Simulation summary

Calculations on tellurium trioxide (R-3c, No. 167) (-1.6% axial strain in the [0001] direction) with hybrid DFT (HSE06) yield a calculated band-gap energy of 3.10 eV. In experiments on unstrained TeO3 (R-3c), the band gap is 3.1 eV (reanalysis of a published diffuse reflectance spectrum).